DFT results

crystal & symmetry & system & expt. & functional & average volume per atom [A^3/atom] \\
\hline
Cu2InBSe4 & Ama2 & - & - & DFT (PBEsol) & 20.2 \\
Sn$_{3}$Zn$_{4}$SeTe$_{6}$ & C2/m & - & - & DFT (r2SCAN) & 26.7 \\
Ca2CdPBi & Cmc21 & -2.25% uniaxial strain along [100] & - & hybrid DFT (HSE06) & 26.9 \\
MgZnO$_{2}$ & Cm & biaxial ε$_{∥}$ = +1.6%, (001) plane & - & PET-OMat-S (machine-learned potential) & 12.5 \\
Cu$_{3}$AuLi$_{6}$ & C2 & - & - & DFT (PBEsol) & 13.5 \\
Sn$_{2}$Re$_{2}$Se$_{5}$Te$_{3}$ & P3m1 & P = 4 GPa & - & r²SCAN+rVV10 & 23.2 \\
LiAs3O8 & C2/m & +1.5% biaxial strain in the (001) plane & - & CHGNet 0.3.0 (machine-learned potential) & 12.4 \\
InGa$_{4}$As$_{3}$Sb$_{2}$ & R3m & - & - & DFT (PBEsol) & 26.1 \\
ZrNi$_{6}$Zn & P$\bar{6}$m2 & - & - & DFT (r2SCAN) & 12.0 \\
Rb$_{2}$LiCdF$_{6}$ & Fm$\bar{3}$m & - & - & PET-MAD-S 1.6 (machine-learned potential) & 14.8 \\
Ti$_{3}$MoC$_{3}$N & R3m & biaxial ε$_{∥}$ = -1.5%, (10$\bar{1}$0) plane & - & PET-MAD-S 1.6 (machine-learned potential) & 9.9 \\
hexagonal WC & P$\bar{6}$m2 & -3% [11$\bar{2}$0] uniaxial strain & unstrained WC (P-6m2): volume 10.38 Å³/atom (diffraction) & DFT (PBEsol) & 10.1 \\
Ta7Ni6 & R-3m & - & - & EAM (force field) & 14.2 \\
CsNaTeSe & P3m1 & - & - & rSCAN & 40.6 \\
B$_{6}$NP$_{5}$ & Pmm2 & - & - & revM06 & 10.4 \\
Gd$_{2}$Rh$_{3}$Al & R$\bar{3}$m & P = 2.5 GPa & - & hybrid DFT (HSE06) & 17.6 \\
Mg$_{2}$In$_{2}$O$_{3}$Te$_{2}$ & P$\bar{3}$m1 & - & - & BEEF-vdW & 19.5 \\
PSF$_{3}$ & Pmn2$_{1}$ & P = 4 GPa & - & r²SCAN+D3(BJ) & 14.6 \\
InSbTe$_{2}$ & Fd$\bar{3}$m & - & - & DFT (PBEsol) & 30.8 \\
Li$_{2}$WF$_{6}$ & P$\bar{3}$1c & - & - & PET-MAD-S 1.6 (machine-learned potential) & 11.1 \\
CaCu3Si2 & C2/m & - & - & DFT (r2SCAN) & 15.7 \\
Nb$_{2}$NiAl$_{3}$ & P6$_{3}$/mmc & biaxial ε$_{∥}$ = +1.2%, (10$\bar{1}$0) plane & - & DFT (r2SCAN) & 15.0 \\
Lu$_{3}$InC & Pm$\bar{3}$m & - & - & DFT (r2SCAN) & 21.7 \\
PbSe & I4/mmm & - & PbSe (Fm-3m): volume 28.67 Å³/atom (298 K, diffraction) & r²SCAN+rVV10 & 29.0 \\
Ge2ZnO2Cl2 & C2/m & - & - & DFT-LDA & 16.1 \\
Pb$_{2}$SiGe$_{2}$ & Cm & -2% [100] uniaxial strain & - & PET-MAD-S 1.6 (machine-learned potential) & 28.6 \\
Heusler MnPd$_{2}$In & - & biaxial ε$_{∥}$ = +1%, (001) plane & - & DFT (r2SCAN) & 16.2 \\
NaBaVF$_{6}$ & P312 & biaxial ε$_{∥}$ = -1%, (0001) plane & - & hybrid DFT (HSE06) & 16.4 \\
C$_{5}$FeO$_{5}$ & C2/c & P = 0.5 GPa & C5FeO5 (C2/c) at ambient pressure: volume 16.01 Å³/atom (diffraction) & r²SCAN+rVV10 & 14.2 \\
Pt$_{6}$Cu$_{8}$SnPb & P$\bar{1}$ & biaxial ε$_{∥}$ = -0.5%, (001) plane & - & DFT (r2SCAN) & 14.3 \\
SrCaNi$_{8}$Sn$_{4}$ & I422 & - & - & PET-OMat-S (machine-learned potential) & 17.0 \\
Cu2ZnSiSe4 & Pmn21 & at 1 GPa & - & DFT (PBEsol) & 20.5 \\